Task: estimate the AM05 result for FePd3B4 [Pmm2] (spins 120° spiral).
Answer: largest on-site spin moment 1.194 μ_B

Task: estimate the HSE12s result for Cu1 F1 O1 [C2/m].
Answer: largest on-site spin moment 0.439 μ_B

Q: What does DFT (r2SCAN) give for Cr1 Sb1 Zr1 [Pnma] (ε = +1.6% along [010], all other strain components zero)?
A: The largest on-site spin moment is 3.484 μ_B, the E_strain is 2.739 meV/atom and the σ_uniaxial (tensile > 0) is 2.711 GPa.

Q: What does SOGGA give for Co4 Ir3 Ru1 [C2/m] (magnetic ordering: 120° spiral)?
A: The largest on-site spin moment is 0.619 μ_B.

Q: What does PBEsol+SOC give for lead manganese tungstate [C2/m]?
A: The largest on-site spin moment is 4.360 μ_B and the maximum on-site orbital magnetic moment (absolute value) is 0.017 μ_B.

Q: What does LDA+SOC give for Mn3 O6 W1 [R-3] (remark: not the ground state)?
A: The largest on-site spin moment is 4.325 μ_B and the maximum on-site orbital magnetic moment (absolute value) is 0.034 μ_B.
In the lab, Mn3 O6 W1 (Ni3TeO6-type, R3) shows an ordered moment of 4.2 μB (for Mn, 5 K, neutron powder diffraction).

Q: What does MS1 give for B2 Ba2 Mn1 O6 [C2/m] (magnetic ordering: ferromagnetic)?
A: The largest on-site spin moment is 4.575 μ_B.

Q: What does hybrid DFT (HSE06) give for Bi1 Cr1 S2 [R-3m]?
A: The largest on-site spin moment is 2.957 μ_B.

Q: What does hybrid DFT (HSE06) give for CuMn2O4 [Fd-3m] (spins up-up-down-down)?
A: The largest on-site spin moment is 3.436 μ_B.

Task: estimate the DFT-PBEsol result for a sheet of plutonium(III) bromide.
Answer: largest on-site spin moment 4.768 μ_B

Task: estimate the DFT (r2SCAN) result for Rb3MnFe2F9 [P4/mmm].
Answer: largest on-site spin moment 4.630 μ_B

Task: estimate the DFT-PBEsol result for Ba1 Cu2 Eu1 F2 Se2 [P4mm] (-2% biaxial strain parallel to (001)).
Answer: largest on-site spin moment 6.617 μ_B, E_strain 4.751 meV/atom and mean in-plane stress (negative in compression) -2.004 GPa